Compound, Space group, System, Method, Remark, VBM depth below vacuum [eV], experiment
indium aluminum phosphide InAl2P3, I-4m2, "(100)-oriented surface, 5.9 Å slab", optB88-vdW, -, 5.73, -
SnBiSbTe4, R3m, "isolated sheet, 1 layer thick", rev-vdW-DF2, doubtful, 4.73, -
Li3PS2Se2(110) surface, Fmm2, 8.7 Å slab, PBE, -, 5.91, -
B2NP(11-20) surface, R3m, 8.7 Å slab, r²SCAN, -, 5.01, -
tetragonal lanthanum oxychloride(100) surface, -, 8.3 Å slab, WC, -, 5.81, -
InAl2P2As, P3m1, "(11-20) surface, 6.0 Å film", LDA, -, 5.53, -
BN (boron nitride), P-6m2, "isolated sheet, 1 layer thick", r²SCAN, -, 6.06, -
CuPt-ordered InGaAs2, R3m, "(11-20) surface, 4.2 Å film", PBE, -, 5.08, -
tin hafnium sulfide SnHfS3, Pnma, "(010)-oriented surface, 7.4 Å slab", LDA, -, 6.14, -
3R-tungsten disulfide, R3m, "isolated sheet, N = 2 layers", r2SCAN+rVV10, doubtful, 5.50, "WS2 (R3m): ionisation energy = 5.74 eV (film, 1 layer)"
GaAlO3, R-3, "(0001) surface, 4.4 Å film", PBE, -, 5.85, -
ordered InSe0.5S0.5, R3m, "isolated sheet, N = 3 layers", LDA, doubtful, 6.12, -